DFT results

Task: estimate the r2SCAN+rVV10 result for the reaction Mg-O-H* + Hf(NMe2)4 → Mg-O-Hf(NMe2)3* + HNMe2 (next cycle's ligand exchange; following O-H* + MgCp2 → O-Mg(C5H5)* + CpH and then O-Mg(C5H5)* + H2O → O-Mg(OH)* + CpH; the grafted Mg is bonded to two O and one OH of the surface) on alpha-cristobalite SiO2 (101) surface, single silanol coverage 4.9 /nm² (1.63 nm² supercell) (remark: this method missed its lab check on barriers; a barrierless path may exist; a lower path may exist; other bonds change too; the reference surface relaxed to a lower form).
Answer: activation barrier from the adsorbed state 0.73 eV

Q: What does r2SCAN on HSE06 geometries give for F on O's site next to interstitial F in bixbyite In2O3 in Ia-3 (charge +1, spin 1/2, about C1 symmetry, nucleus: In with 6 O at 2.11 to 2.21 Å, 4.52 Å from the atom with the most spin)?
A: The ¹¹⁵In nuclear quadrupole coupling constant is -120 MHz and the site spin magnetisation (Voronoi-cell integration) is 0.000 electrons.

Task: estimate the r2SCAN+rVV10 result for a P4mm BaTiO3(001) ferroelectric capacitor with SrO-terminated SrRuO3(001) top and bottom electrodes in short circuit (25 cation planes thick, ending in TiO2, cubic perovskite SrRuO3 strained to fit the film, abrupt single-domain model, at the interface that the polarization points away from) (remark: not checked against measurements).
Answer: film–electrode spacing, measured from the outermost cations to the first electrode plane 1.96 Å, rumpling of the electrode's first atomic plane 0.09 Å, QTAIM charge per unit area on the closer half of the electrode 1.72 e/nm², Bader atomic charge averaged over the film's outermost O atoms -1.31 e and max. height of film O above the film's terminating cation layer 0.11 Å

Task: estimate the r2SCAN on HSE06 geometries result for Cr on Si's site in beta-Si3N4 in P63/m (charge -2, spin 2, about Cs symmetry, nucleus: N with 2 Si at 1.66 Å and 1 Cr at 1.96 Å, 1.96 Å from the atom with the most spin) (remark: the sign means little, as η is near 1).
Answer: ¹⁴N NQCC -1.35 MHz

Q: What does RPBE on rescaled r2SCAN geometries give for a free-standing 0.61 nm thick (100) film of Al3Sc in Pm-3m (3 atomic layers, both faces Al-terminated, with 6 Cl atoms/nm² adsorbed in an ordered layer on the top face) (remark: this method missed its lab check on elements' work functions)?
A: The work function Φ averaged over both faces is 4.29 eV.

Task: estimate the rev-vdW-DF2 result for the reaction Ta(N(CH3)2)3(NH)* → Ta(HN(CH3)2)(N(CH3)2)2N* on N-terminated ε-TaN(10-11).
Answer: length of the breaking N-H bond in the transition state 1.28 Å, nitrogen-hydrogen distance in the activated complex (bond being formed) 1.32 Å, magnitude of the imaginary vibrational wavenumber at the saddle point, slab kept rigid 1434 cm⁻¹, Bader charge on the adsorbate in the transition state (net) -0.62 e and E_ZPE(TS) − E_ZPE(IS) -0.11 eV

Q: What does r2SCAN give for an O atom (bonded to 1 In, 1 Ga and 1 Zn; to 1 In, 1 Ga and 3 Zn without the defect; 2.89 Å from the defect) at an O vacancy (charge +2; the missing O was bonded to 2 In and 2 Zn; nearest metals Zn at 1.7 Å, In at 2.6 Å, Ga at 3.0 Å, Zn at 3.1 Å and Zn at 3.2 Å) in a-InGaZnO (In:Ga:Zn = 1:1:2) (remark: such values missed their lab check; a learned potential made the glass; includes a lasting rearrangement of the glass)?
A: The oxygen-17 quadrupolar coupling C_Q is 3.66 MHz and the electric-field-gradient (EFG) asymmetry η is 0.40.

Task: estimate the PBEsol result for adsorbed atomic O on the (111) surface of Cu in Fm-3m (unreconstructed, with the A step (close-packed, with a square microfacet), on the vicinal (557) surface with terraces 12.4 Å wide, one O per 7.6 Å of step, with O at the step, in an hcp hollow, bonded to 2 Cu of the step's edge and 1 Cu of the terrace) (remark: converged only to about 0.04 eV).
Answer: work function change relative to the clean surface 0.39 eV

Q: What does r2SCAN give for an In atom (bonded to 6 O; 3.43 Å from the defect) at an O vacancy (charge 0; the missing O was bonded to 2 In and 2 Zn; nearest metals Zn at 1.6 Å, In at 2.0 Å, Zn at 2.1 Å, In at 2.3 Å and Zn at 3.4 Å) in amorphous indium zinc oxide with an atomic In:Zn ratio of 1:1 (remark: such values missed their lab check, which had only other elements; a learned potential made the glass; it may ionize in a larger cell)?
A: The C_Q(¹¹⁵In) is 192 MHz and the electric-field-gradient (EFG) asymmetry η is 0.68.

Task: estimate the RPBE//rev-vdW-DF2 result for the reaction SiCl2(CH3)2* → SiCl2CH3* + CH3* on W(110) (remark: not checked against measurements).
Answer: reaction energy with each species adsorbed separately -1.21 eV

Task: estimate the rev-vdW-DF2 result for the band of the bend of SiH bonded to three Si (4 modes per cell) at the reacting site after the step N-H* + MoO2Cl2 → N-MoO2Cl* + HCl on fully passivated Si(100)-2×1 with one NH2 on each dimer atom along one side of the row and one H on each along the other (1.2 nm² surface cell) (remark: the product may have lower forms).
Answer: harmonic vibrational frequency (intensity-weighted average) 587 cm⁻¹

Q: What does LDA on rescaled PBEsol geometries give for the (111) surface of Al in Fm-3m (unreconstructed) (remark: not checked against measurements)?
A: The work function is 4.21 eV.
In experiments on it, the work function is 4.25 eV (fcc, (111) face).

Q: What does r2SCAN give for the point defect Fe_Hf in monoclinic HfO2 (net magnetization 4 μB (q = 0), 5 μB (q = -1)) (remark: the spin is unsure; this method missed its lab check)?
A: The (0/-) acceptor level above the valence band is 0.60 eV and the (0/-) acceptor level below the conduction band is 3.98 eV.

Q: What does r2SCAN give for the point defect O_i in Au in Fm-3m (remark: not checked against measurements)?
A: The formation energy relative to the most stable O site is 0.00 eV.

Q: What does HSE06 give for C14 Laves phase LuRe2 (cell and coordinates from the r²SCAN meta-GGA)?
A: The vF (Fermi-surface average) is 5.52 ×10⁵ m/s.

Q: What does rev-vdW-DF2 give for the reaction Ti(CH3CH(CH2)CH3)I3* + H* → TiI3* + CH3CH(CH3)CH3* on Al-terminated γ-TiAl(110) (remark: this method missed its lab check; a lower path, on which other bonds change too, may exist)?
A: The reaction barrier referenced to the separately adsorbed reactants is 1.52 eV.